DFT results

1. YbPt [Pm-3m]: hybrid DFT (HSE06) (remark: doubtful) calculated VBM–CBM gap 0.3 eV
2. rock-salt zirconium nitride: DFT (r2SCAN) cell volume per atom 12 Å³/atom [experiment: volume = 11.99 Å³/atom (diffraction)]
3. ordered Nb$_{0.75}$Ta$_{0.25}$Ru [P4/mmm, no. 123]: hybrid DFT (HSE06) ΔH$_{f}$ -0.4 eV per atom
4. PbGe$_{10}$C$_{3}$ [Imm2, no. 44]: DFT (PBEsol) ΔH$_{f}$ 0.7 eV per atom
5. SbCl5 [P21/c]: DFT (LDA) hole conductivity effective mass (directional harmonic mean) 2.240 m0
6. Hf$_{3}$FeIr$_{2}$ [P4/mmm, no. 123], +1.2% equibiaxial strain in (001): DFT (PBEsol) cell volume per atom 17 Å³/atom
7. RuAuF6 [P-31c]: BEEF-vdW maximum spin magnetic moment on a single atom 1.939 Bohr magnetons
8. ordered Hf$_{0.25}$Zr$_{0.75}$O$_{2}$ [P$\bar{4}$m2, no. 115]: PBE0@PBE calculated direct band gap 6.900 eV
9. LiIn7 [Fm-3m]: SevenNet-l3i5 (machine-learned potential) Hill shear modulus 1.18 GPa, Young's modulus E in the Hill approximation 3.50 GPa, stiffness matrix element C11 34.39 GPa, stiffness matrix element C12 30.97 GPa, stiffness matrix element C44 0.92 GPa, polycrystalline Poisson's ratio ν (Hill average) 0.482
10. ordered TiS$_{1.5}$Te$_{0.5}$ [P3m1, no. 156], at p = 4 GPa: LDA (VWN) electronic density of states near the Fermi level (within about 0.2 eV) 0.356 states/eV per atom
11. Zr$_{3}$PtNiMnAl$_{3}$ [P$\bar{6}$, no. 174]: MACE-MPA-0 (machine-learned potential) Hill shear modulus 49.84 GPa, Young's modulus E in the Hill approximation 132.7 GPa, stiffness matrix element C11 190.6 GPa, stiffness matrix element C12 82.75 GPa, stiffness matrix element C13 119.7 GPa, stiffness matrix element C33 153.2 GPa
12. Ti2RhNiAg2Al2 [F222]: hybrid DFT (HSE06) electronic density of states near the Fermi level (within about 0.4 eV) 0.431 states/eV per atom
13. Ti$_{4}$Cu$_{3}$ [I4/mmm, no. 139]: MACE-MPA-0 (machine-learned potential) ΔH$_{f}$ -0.1 eV per atom
14. Cd$_{4}$Co [Ibam, no. 72]: hybrid DFT (HSE06) (remark: doubtful: it includes the strain energy of another functional's geometry) ΔH$_{f}$ 0.2 eV per atom
15. PbHf$_{5}$C$_{3}$Ge$_{3}$ [P3m1, no. 156]: PET-MAD-S 1.6 (machine-learned potential) (remark: without LO-TO splitting) highest-frequency Γ mode without LO–TO splitting 678 cm-1
16. Cu$_{5}$Pt$_{7}$ [P3m1, no. 156]: DFT (PBEsol) crystallographic density D$_{x}$ 16.93 g/cc, mean NN distance 2.606 Å, lattice parameter a 2.692 Å, c lattice constant 26.31 Å, average nearest-neighbor distance at the 12-coordinate Pt site 2.727 Å
17. LuAuAg [I4mm, no. 107]: hybrid DFT (HSE06) bulk modulus B$_{0}$ 96 GPa
18. ZnSnN$_{2}$ (zinc tin nitride) [R3m, no. 160]: DFT (PBEsol) crystallographic density D$_{x}$ 6.507 g/cc, mean NN distance 2.039 Å, lattice parameter a 3.383 Å, c lattice constant 16.38 Å, average nearest-neighbor distance at the 4-coordinate Sn site 2.092 Å
19. Ca$_{2}$Au$_{3}$Ga [R$\bar{3}$m, no. 166], at the lattice parameters of Ca$_{2}$Pd$_{3}$Ga: SevenNet-l3i5 (machine-learned potential) Hill shear modulus 28.21 GPa, Young's modulus E in the Hill approximation 77.80 GPa, stiffness matrix element C11 138.7 GPa, stiffness matrix element C12 79.26 GPa, stiffness matrix element C13 89.37 GPa, stiffness matrix element C33 183.6 GPa
20. B2 rhodium aluminide [Pm$\bar{3}$m, no. 221], +0.75% equibiaxial strain in (001): mBEEF electronic density of states near the Fermi level (within about 0.2 eV) 0.267 states/eV per atom, average v$_{F}$ 5.526 10⁵ m/s, elastic strain energy 1.484 meV/atom, mean in-plane stress σ$_{∥}$ (positive = tensile) 2.952 GPa
21. YCuZnAl$_{2}$ [I4mm, no. 107]: DFT (r2SCAN) lattice parameter a 4.054 Å, c lattice constant 10.70 Å, crystallographic density D$_{x}$ 5.131 g/cc, mean NN distance 2.545 Å
22. Chevrel-phase Mo$_{3}$S$_{4}$, at p = 3 GPa: PET-MAD-S 1.6 (machine-learned potential) cell volume per atom 19 Å³/atom [experiment: Mo3S4 (R-3) at ambient pressure: volume = 18.99 Å³/atom (diffraction)]
23. CuCo$_{2}$Ni [I$\bar{4}$m2, no. 119]: DFT (PBEsol) stiffness matrix element C33 291.4 GPa, stiffness matrix element C44 140.8 GPa, polycrystalline Poisson's ratio ν (Hill average) 0.313, polycrystalline P-wave velocity 6.024 km s⁻¹, aggregate shear-wave velocity V$_{S}$ 3.144 km s⁻¹, θ$_{D}$ from elastic constants 476.4 K
24. ordered Sr$_{2}$Zn$_{0.5}$Cd$_{0.5}$Si$_{2}$OS$_{6}$ [P$\bar{4}$, no. 81], uniaxial ε_[100] = +3%, ε$_{⊥}$ = 0: DFT (r2SCAN) (remark: doubtful) hole conductivity effective mass (directional harmonic mean) 1.949 m0
25. InCdBi [Pnma, no. 62]: DFT (PBEsol) (remark: doubtful) electronic density of states near the Fermi level (within about 0.4 eV) 0.428 states/eV per atom
26. Rb$_{2}$CdGeSe$_{4}$ [I$\bar{4}$, no. 82], I$\bar{4}$-ordered, unlike-pair fraction 100%: SevenNet-0+D3(BJ) (machine-learned potential) cell volume per atom 31 Å³/atom
27. TlTaO4 [P2/c]: vdW-DF3-opt2 (remark: doubtful) hole conductivity effective mass (directional harmonic mean) 1.003 m0
28. TaNiGe [P$\bar{6}$2m, no. 189]: SevenNet-0 (machine-learned potential) ΔH$_{f}$ -0.4 eV per atom
29. Pt$_{2}$Ag$_{3}$ [I4/mmm, no. 139]: DFT (r2SCAN) bulk modulus B$_{0}$ 157 GPa
30. Y4SnPTe2 [Imma], C2/m order with 62% unlike pairs: MACE-MPA-0 (machine-learned potential) cell volume per atom 28 Å³/atom
31. BeZn$_{3}$S$_{3}$Se [Cm, no. 8]: N12 effective mass of electrons 0.23 m0
32. YCr$_{2}$Ge$_{2}$ [I4/mmm, no. 139]: SCAN electronic density of states near the Fermi level (within about 0.2 eV) 0.388 states/eV per atom, maximum spin magnetic moment on a single atom 3.400 Bohr magnetons